When the (010) surface of Zr2TiIr2In3 (space group Amm2, No. 38) (12.9 Å thick) is calculated with DFT (LDA), the WF is 3.74 eV.

When the (100) surface of CoVO4 (space group C2/m, No. 12) (5.5 Å thick) is calculated with DFT (r2SCAN), the surface energy σ is 0.79 J/m².

We ran hybrid DFT (HSE06) on the (010) surface of InAlPAs (space group Cm, No. 8) (6.1 Å thick) and found that its mean distance to the closest neighbouring atom is 2.422 Å, its slab thickness d between the centres of the outermost atoms is 4.707 Å and its minimum interatomic distance is 2.317 Å.

When the (100) surface of Na2Fe2OSe2 (space group I4/mmm) (10.0 Å film) is calculated with hybrid DFT (HSE06), the WF is 3.63 eV.

When copper substituting for indium (CuIn) in corundum-type In2O3 (space group R-3c, No. 167) (1 out of 12) is calculated with r2SCAN50, the theoretical largest Eg near the Fermi energy is 5.911 eV, the theoretical electronic gap between occupied and empty levels is 5.911 eV, the total magnetic moment per cell is 2 μB and the max. atomic spin moment ms is 1.221 μB. When undoped In2O3 (corundum type, R-3c) is measured, the band gap is 3.0 eV (approximate).

When the (001) surface of La8Al2Ge (space group C2/m, No. 12) (20.1 Å thick) is calculated with DFT (PBEsol), the WF is 2.99 eV.

We ran r2SCAN+rVV10 on tungsten substituting for tantalum (WTa) in Ba3CoTa2O9 (space group P-3m1, No. 164) (1 out of 4) and found that its total magnetic moment per cell is 5 μB and its max. atomic spin moment ms is 2.451 μB.

We ran SevenNet-0 (machine-learned potential) on the neutral zinc vacancy (VZn) in SrMg2Zn2 (space group I4/mmm, No. 139) (25-atom supercell, elemental reference states) and found that its E_f is 0.65 eV.

We ran DFT (r2SCAN) on Ge substituting for Sb in BaInSb (space group Pnma) (1 in 8) and found that its substitution energy E_sub is 0.99 eV.

We ran PET-OMat-S (machine-learned potential) on gold substituting for copper (AuCu) (site 2 of 2) in BaSrCu (space group P1, No. 1) (1 out of 12) and found that its substitution energy E_sub is -1.31 eV.

We ran hybrid DFT (HSE06) on ordered Ge0.125Si0.875 (space group Pmn2_1, No. 31) and found that its theoretical largest Eg near the Fermi energy is 1.109 eV and its theoretical electronic gap between occupied and empty levels is 1.109 eV.

We ran r2SCANh on Na2MnBr2Cl2 (space group Pmm2, No. 25) and found that its total magnetic moment per atom is 0.71 μB/atom.

We ran hybrid DFT (HSE06) on the neutral cobalt vacancy (VCo) in BaFeCoP2 (space group I-4m2, No. 119) (25 atoms/cell) and found that its DOS within ~0.4 eV of EF is 0.258 states/eV per atom.

We ran DFT (PBEsol) on the (100) surface of Ag5Sn (space group C2/m, No. 12) (9.5 Å thick) and found that its WF is 4.57 eV.

When YbCoNiSi2 (space group F222) is calculated with AM05 (remark: 4f moments left out), the max. atomic spin moment ms is 0.000 μB.

When the neutral tungsten vacancy (VW) in HfWSi (space group Pnma, No. 62) (24 atoms/cell) is calculated with r2SCAN+SOC, the DOS within ~0.4 eV of EF is 0.336 states/eV per atom.

When TiNbCo2Pt2Al2 (space group C222, No. 21) is calculated with mBEEF, the DOS within ~0.4 eV of EF is 0.534 states/eV per atom, the spin polarization around the Fermi energy is 6.78 % and the max. atomic spin moment ms is 1.309 μB.

When a sheet of HfTaTi2Se8 (space group C2/m, No. 12) (2 layers thick) is calculated with rev-vdW-DF2, the DOS within ~0.2 eV of EF is 0.405 states/eV per atom.

We ran SevenNet-l3i5 (machine-learned potential) on a neutral calcium self-interstitial (Ca(i)) in Ca2Rh3NiGa4 (space group P-4m2, No. 115) (30-atom supercell, elemental reference states) and found that its E_f is 1.80 eV.

We ran DFT (r2SCAN) on a neutral hydrogen interstitial (H(i)) in HfZrN2O (space group I4mm, No. 107) (25 atoms/cell) and found that its maximum host-atom displacement is 0.292 Å.

When the (110) surface of Fe5Co3Pt2 (space group P4/mmm, No. 123) (7.7 Å thick) is calculated with HISS, the DOS within ~0.2 eV of EF is 0.167 states/eV per atom and the max. atomic spin moment ms is 3.553 μB.

When Ti2AlC MAX phase (space group P6_3/mmc, No. 194) is calculated with vdW-DF3-opt1, the DOS within ~0.4 eV of EF is 0.406 states/eV per atom.

We ran DFT (LDA) on hP12-WB2 (space group P63/mmc) and found that its DOS within ~0.4 eV of EF is 0.266 states/eV per atom.

When the (001) surface of TiTaGe (space group I4/mmm) (21.2 Å film) is calculated with DFT (r2SCAN), the surface energy σ is 1.52 J/m².

We ran DFT (PBEsol) on the (11-20) surface of Pt2AgCu4 (space group R3m) (4.0 Å film) and found that its surface energy σ is 1.96 J/m².

When LaScPd10Ge4 (space group C2/m, No. 12) is calculated with PET-MAD-S 1.6 (machine-learned potential), the Voigt–Reuss–Hill shear modulus is 41.40 GPa, the Young's modulus (Voigt–Reuss–Hill average) is 112.4 GPa, the highest Γ-point phonon frequency of the simulation cell is 264.6 1/cm, the formation energy referenced to the Immm phases of ScPd5Ge2 and LaPd5Ge2 is 3.676 meV atom⁻¹, the Voigt-Reuss-Hill Poisson ratio ν_VRH is 0.357 and the vL (polycrystal) is 4.474 km/s.

When the (100) surface of ordered Cd0.25Zn0.75O (space group I-42m, No. 121) (4.7 Å thick) is calculated with DFT (r2SCAN), the theoretical direct band gap is 0.426 eV. When Cd0.25Zn0.75O (alloy, P63mc) is measured, the band gap is 2.46 eV (film, near-band-edge luminescence).

When HfZr2Ag (space group P4/mmm, No. 123) is calculated with r2SCAN+D3(BJ)-ATM, the heat of formation is -0.08 eV per atom.

We ran hybrid DFT (HSE06) on Sr2Ca2SnPb3Te8 (space group C2/m, No. 12) and found that its formation energy referenced to the P2/m phases of SrCaSn2Te4 and SrCaPb2Te4 is -0.900 meV atom⁻¹.

We ran hybrid DFT (HSE06) on the (11-20) surface of Ga3Al2P3Sb2 (space group R3m, No. 160) (6.1 Å thick) and found that its ionisation energy is 5.50 eV.

We ran DFT (PBEsol) on the (11-20) surface of CdAl4Sb4S (space group R3m, No. 160) (6.5 Å thick) and found that its electron affinity is 4.79 eV.

When Cl substituting for O in CaOF (space group C2/m) (1 in 8) is calculated with DFT (r2SCAN) (remark: doubtful), the theoretical largest Eg near the Fermi energy is 2.079 eV.